{"formula": "Ag4AsSe4Cl", "sg": "P21", "xc": "DFT-r2SCAN", "E_f [eV atom⁻¹]": -0.23}
{"formula": "Gd2MnAl3", "sg": "P63/mmc", "xc": "DFT-r2SCAN", "E_f [eV atom⁻¹]": -0.50}
{"formula": "RuTa3Se8", "sg": "Imm2", "xc": "vdW-DF3-opt2", "E_f [eV atom⁻¹]": -0.71}
{"formula": "Ba16Mn8O25", "sg": "P2", "xc": "r²SCAN+U", "E_f [eV atom⁻¹]": -2.59}
{"formula": "SiS2", "sg": "P4/nmm", "xc": "DFT-r2SCAN", "E_f [eV atom⁻¹]": -0.74, "experimental value": "SiS2 (Ibam): formation enthalpy = -0.88 eV/atom (298 K, thermochemical tables)"}
{"formula": "Zr6NbN8", "sg": "Fm-3m", "xc": "DFT-r2SCAN", "E_f [eV atom⁻¹]": -1.78}
{"formula": "AuInO2", "sg": "R-3m", "xc": "r²SCAN+rVV10", "E_f [eV atom⁻¹]": -1.20}
{"formula": "Zr4BeB3N2", "sg": "R3m", "xc": "DFT-r2SCAN", "E_f [eV atom⁻¹]": -1.26}
{"formula": "Lu4N3", "sg": "I-43m", "xc": "DFT-PBEsol", "E_f [eV atom⁻¹]": -1.66}
{"formula": "LuBi3O6", "sg": "P31c", "xc": "DFT-r2SCAN", "E_f [eV atom⁻¹]": -1.73}
{"formula": "BF3 (boron trifluoride)", "sg": "P-1", "xc": "HSE06+D3", "E_f [eV atom⁻¹]": -2.94}
{"formula": "BeB2N2", "sg": "P3m1", "xc": "DFT-r2SCAN", "E_f [eV atom⁻¹]": -0.66}
{"formula": "ScRu4Ge4", "sg": "I4/mmm", "xc": "DFT-r2SCAN", "E_f [eV atom⁻¹]": -0.35}
{"formula": "uzonite (tetraarsenic pentasulfide)", "xc": "r²SCAN+rVV10", "E_f [eV atom⁻¹]": -0.16}
{"formula": "monoclinic wolframite-type copper tungstate", "xc": "r²SCAN+U", "E_f [eV atom⁻¹]": -1.73, "experimental value": "CuWO4 (P-1): formation enthalpy = -1105 kJ/mol (298 K)"}
{"formula": "LiPt4InBi3", "sg": "P-6m2", "xc": "DFT-r2SCAN", "E_f [eV atom⁻¹]": -0.38}
{"formula": "TaB12", "sg": "Fm-3m", "xc": "DFT-r2SCAN", "E_f [eV atom⁻¹]": 0.00}
{"formula": "PdCu3", "sg": "I4/mmm", "xc": "DFT-r2SCAN", "E_f [eV atom⁻¹]": -0.10}
{"formula": "ZnGaAl2", "sg": "P4/mmm", "xc": "r²SCAN+rVV10", "E_f [eV atom⁻¹]": 0.07}
{"formula": "VBO4", "sg": "P3121", "xc": "DFT-r2SCAN", "E_f [eV atom⁻¹]": -2.50}
{"formula": "CuAu-ordered Ga2AsP", "sg": "P-4m2", "xc": "DFT-HSE06", "E_f [eV atom⁻¹]": -0.48}
{"formula": "CoTaO4", "sg": "P-421m", "xc": "DFT-r2SCAN", "E_f [eV atom⁻¹]": -2.31}
{"formula": "Cd4ZnGe2Te7", "sg": "P3m1", "xc": "DFT-r2SCAN", "E_f [eV atom⁻¹]": -0.37}
{"formula": "Sm4TaN5", "sg": "C2/m", "xc": "DFT-r2SCAN", "E_f [eV atom⁻¹]": -1.61}
{"formula": "MgBeSiS4", "sg": "I-4", "xc": "DFT-r2SCAN", "E_f [eV atom⁻¹]": -1.12}
{"formula": "TiNb2SbTe6", "sg": "Fmm2", "xc": "r²SCAN+rVV10", "E_f [eV atom⁻¹]": -0.56}
{"formula": "KBa3O2", "sg": "Pmmn", "xc": "DFT-r2SCAN", "E_f [eV atom⁻¹]": -1.78}
{"formula": "(SF3)(BF4) (trifluorosulfonium tetrafluoroborate)", "sg": "Pnma", "xc": "optB86b-vdW", "E_f [eV atom⁻¹]": -2.28, "experimental value": "(SF3)(BF4) (phase not stated): formation enthalpy = -2025 kJ/mol (298 K)"}
{"formula": "OsGaAl2", "sg": "P42/mnm", "xc": "DFT-r2SCAN", "E_f [eV atom⁻¹]": -0.43}
{"formula": "Fe2Al", "sg": "P-3m1", "xc": "DFT-r2SCAN", "E_f [eV atom⁻¹]": -0.23}
{"formula": "SiTe2", "sg": "I-42d", "xc": "DFT-HSE06", "E_f [eV atom⁻¹]": -0.11}
{"formula": "hR24-tungsten triboride", "sg": "R-3m", "xc": "DFT-r2SCAN", "E_f [eV atom⁻¹]": -0.31}